DFT-HSE06 run on TaTiBa₂O₆ in No. 225 finished: Poisson's ratio (Voigt–Reuss–Hill average) = 0.258, vL (polycrystal) = 6.545 km/s, transverse wave speed cT in a polycrystalline solid = 3.740 km/s, Debye temperature (elastic) = 524.2 K
PET-OMat-S (machine-learned potential) run on HfCo₂Ge₂ in No. 139 finished: minimum optical phonon frequency ω_min at the Γ point (imaginary modes negative) = 97.46 1/cm
DFT-HSE06 run on Y4AlGa3O12 in P-1 finished: Al–neighbour distance averaged over the 6 closest atoms = 1.926 angstrom
DFT-HSE06 run on Ti3W5 in Im-3m (remark: doubtful: it includes the strain energy of another functional's geometry) finished: formation energy from the elements = 0.1 eV/atom
DFT-PBEsol run on La₄Ba₃O₉ in No. 148 finished: elastic tensor component C33 = 161.4 GPa, elastic tensor component C44 = 23.00 GPa, Poisson's ratio (Voigt–Reuss–Hill average) = 0.357, vL (polycrystal) = 4.785 km/s, transverse wave speed cT in a polycrystalline solid = 2.259 km/s, Debye temperature (elastic) = 281.7 K
DFT-PBEsol run on In₄Na₂I₃Cl₃ in No. 5 finished: formation energy from the elements = -1.0 eV/atom
DD-r2SCANH run on AgMgRbTe₂ in No. 119, uniaxially strained by +0.5% along [001] finished: computed min. direct gap = 2.999 eV
DFT-r2SCAN run on MgHg2ZnSe4 in R3m finished: electron band mass = 0.06 m_e
DFT-r2SCAN run on VTaHf₂S₄Se₄ in No. 12 finished: average DOS within approximately ±0.4 eV of the Fermi level = 0.237 states/eV per atom, spin polarization near the Fermi level = 71.74 %, maximum local spin moment = 1.795 Bohr magnetons
r2SCAN+D3(BJ) run on MoMgSrCaO₆ in No. 216 finished: computed min. direct gap = 2.504 eV
SOGGA11 run on Zn₆Cu₂Ag₂LuLa in No. 44, ε_biax = +0.8% in the (010) plane finished: average DOS within approximately ±0.4 eV of the Fermi level = 0.483 states/eV per atom
DFT-HSE06 run on Bi₂MgSrCs₂ in No. 115 finished: formation energy from the elements = -0.7 eV/atom
LAK run on rhombohedral KNbO3 in R3m, +2% biaxial strain in the (0001) plane, other dimensions held finished: ΔE vs. the undeformed cell = 8.662 meV per atom, mean biaxial stress (tension positive) = 5.323 GPa
SevenNet-0 (machine-learned potential) run on IrSr₂O₃ in No. 71 (remark: without LO-TO splitting) finished: highest Γ-point phonon frequency = 540 1/cm
DFT-PBEsol run on ordered Zr₀.₅Ti₀.₅Ge in No. 10 (remark: without LO-TO splitting) finished: highest Γ-point phonon frequency = 275 1/cm
DFT-HSE06 run on GaS in No. 58, uniaxially strained by -1% along [100] finished: computed band-gap energy = 2.7 eV; vs measured: unstrained GaS (beta polytype, hexagonal, P63/mmc): band gap 2.53 eV (300 K, photomodulated reflectance)
DFT-r2SCAN run on BiO₂ in No. 15 finished: volume per atom = 14 Å^3/atom; vs measured: volume 13.98 Å³/atom (diffraction)
DFT (LDA) run on B20 CoSi in No. 198, uniaxially strained by -2.4% along [110] finished: ΔE vs. the undeformed cell = 6.706 meV per atom, longitudinal stress in uniaxial tension (+) or compression (−) = -8.719 GPa
r2SCAN+D3(BJ) run on Au2Ga2Te3Se in C2, -3.6% biaxial strain in the (001) plane, other dimensions held finished: ΔE vs. the undeformed cell = 24.33 meV per atom, mean biaxial stress (tension positive) = -3.518 GPa
DFT-r2SCAN run on Al₂InAs₃ in No. 44, ε_biax = -3.6% in the (001) plane finished: ΔE vs. the undeformed cell = 22.77 meV per atom, mean biaxial stress (tension positive) = -4.284 GPa
AM05 run on Pb₅C₄Ge in No. 119 finished: formation energy from the elements = 1.3 eV/atom
DFT (LDA) run on SnAgAuPd₂ in No. 156 finished: computed band-gap energy = 0.0 eV
DD-PBE0 run on LiN3 in C2/m finished: computed band-gap energy = 6.4 eV
HSE03+SOC run on RbKCs₂Se₂ in No. 115 finished: volume per atom = 46 Å^3/atom